gamma-gallium selenide (space group R3m), -1.5% biaxial strain in the (0001) plane | HSE06@PBE | computed smallest valence-to-conduction band gap at the same k-point 1.849 eV [measured: unstrained GaSe (R3m): band gap 2.0 eV]
hexagonal Nb2TaN3 (space group P-62m) | DFT-PBEsol | computed band gap Eg 0.00 eV